At the r2SCAN+U level, a random alloy of V0.875Sn0.125O2 (Pmma) (remark: The cell didn't keep the structure that is given, since the atoms of one kind of site moved 0.20 Å together, so its values are those of a distorted form) shows a formation energy from the elements of -2.38 eV/atom.

According to r2SCAN+rVV10, ordered Mg0.5Cd0.5Te (R3m) has a formation energy from the elements of -0.77 eV/atom.

According to DFT (r2SCAN), a randomly substituted solid solution of Ti0.75Sc0.25Pd2In (Fm-3m) has a formation energy from the elements of -0.69 eV/atom.

At the DFT (r2SCAN) level, rock salt ZrC shows a formation energy from the elements of -1.00 eV/atom. Measurements on ZrC (Fm-3m) find a formation enthalpy of -196.65 kJ/mol (298 K).

According to r2SCAN+U+rVV10, FeCl2 (C2/m) has a formation energy from the elements of -1.22 eV/atom. Experiment gives FeCl2 (R-3m) a formation enthalpy of -341.8 kJ/mol (298 K, review of thermochemical data).

According to r2SCAN+rVV10, a random alloy of Zn0.629Pb0.371Te (F-43m) (remark: The cell didn't keep the structure that is given, since its atoms moved up to 1.3 Å from their sites and it was strained by 11%, so its values are those of a distorted form) has a formation energy from the elements of -0.39 eV/atom.

According to DFT (r2SCAN), a randomly substituted solid solution of Hf0.5Zr0.5VSi (P4/nmm) has a formation energy from the elements of -0.80 eV/atom.

At the DFT (r2SCAN) level, α-LaS2 (P21/c) shows a formation energy from the elements of -2.15 eV/atom. Measurements on LaS2 (phase not stated) find a formation enthalpy of -2.144 eV/atom (298 K).

According to DFT (r2SCAN), a randomly substituted solid solution of ZnSi0.875Sn0.125P2 (I-42d) has a formation energy from the elements of -0.38 eV/atom.

At the DFT (r2SCAN) level, a random alloy of Zr0.25Sc0.75Ge2 (Cmcm) shows a formation energy from the elements of -0.59 eV/atom.

According to DFT (r2SCAN), Ba2Si3O8 (P21/c) has a formation energy from the elements of -3.20 eV/atom. In experiments on it, the formation enthalpy is -1000.2 kcal/mol, or -3.3364 eV/atom (298 K).

At the DFT (r2SCAN) level, tetragonal BaNi2As2 (I4/mmm) shows a formation energy from the elements of -0.75 eV/atom.

According to DFT (r2SCAN), a random alloy of Sc2S1.5Se1.5 (Fddd) has a formation energy from the elements of -2.08 eV/atom.

At the DFT (r2SCAN) level, double perovskite La2MgGeO6 shows a formation energy from the elements of -3.12 eV/atom.

According to r2SCAN+rVV10, Ca4O3(OH)2 (P-3m1) has a formation energy from the elements of -2.71 eV/atom.

According to r2SCAN+rVV10, ordered CdTe0.75S0.25 (Pmm2) has a formation energy from the elements of -0.56 eV/atom.